First-principles data

Within r2SCAN meta-GGA, Cs₂AgF₄ (Cmce) is found to have a density of 5.02 g/cm³, an energy above competing phases of -8 meV/atom and a cohesive energy of 3.42 eV/atom. Within HSE06 hybrid DFT, delafossite AgAlO2 (R-3m) is found to have a calculated band gap of 2.81 eV. When it is measured, the optical gap is 3.6 eV (powder, diffuse reflectance). Mg₂TeSe (R3m) was studied in r²SCAN+rVV10, where its calculated band gap equals 2.35 eV. Within HSE06+TS, TeBr (C2/m) (scheme: MBD, parts: chains) is found to have a binding energy of chains in HSE06+TS of 137 meV/Å. Within a photovoltaic cell's simulation (drift-diffusion, with HSE06's gap and AMSET on r²SCAN's bands), Cd5Te4Se (P3m1) is found to have a cell efficiency under the laser at 450 nm of 15.5 %, a fill factor under the laser at 450 nm of 76 %, a short-circuit current per watt under the laser at 450 nm of 355 mA/W and an open-circuit voltage under the laser at 450 nm of 0.58 V. Within the RPA on formation and cohesion (on r²SCAN's orbitals), Sr₄N₂IBr (R-3m) is found to have a cohesive energy by the RPA of 3.65 eV per atom and a formation energy by the RPA of -1.40 eV per atom. Within r2SCAN meta-GGA, a Zr₅Ga₂C₃(01-12) slab (R-3m) is found to have a work function of 3.36 eV. FeO (C2/c) was studied in HSE06 hybrid DFT, where its calculated least direct gap equals 2.40 eV, its density equals 5.85 g/cm³ and its energy above competing phases equals -2 meV/atom. Measurements on FeO (wüstite, Fm-3m) find a density of 5.7 g/cm³. The (10-12) surface of MnGe (P63/mmc) was studied in r2SCAN meta-GGA, where its work function equals 4.85 eV. Within r2SCAN meta-GGA, Zr2ZnN (Cmcm) is found to have an energy of formation of -1.15 eV/atom. Within HSE06 hybrid DFT, RbPb₂F₅ (I4/mcm) is found to have a calculated least direct gap of 5.25 eV and a calculated band gap with spin-orbit coupling of 4.97 eV. Within r2SCAN meta-GGA, Cs₂RuO₄ (Pnma) is found to have a volume of 22.7 Å³/atom. Sc₃SiTe₂ (C2/m) was studied in r²SCAN+rVV10, where its energy of formation equals -1.22 eV/atom. a Zr₃TiFe₈(01-15) slab (R3m) was studied in r2SCAN meta-GGA, where its surface energy equals 2.54 J/m2. Within r²SCAN+rVV10, Mg₂Al₂Te₂S₃ (P-3m1) is found to have a density of 3.49 g/cm³, an energy above competing phases of 34 meV/atom and a cohesive energy of 3.98 eV/atom. Ca₂TiSnGe₂O₁₀ (P-1) was studied in G0W0 from r²SCAN, where its calculated excess of the least direct gap over the band gap by G0W0, before the exciton equals 0.05 eV.